Computed values

Calculations on α-stannous oxide with HSE06+D3(BJ) yield a volume of 16.5 Å³/atom. Experimentally, SnO (P4/nmm) has a volume of 17.46 Å³/atom (diffraction).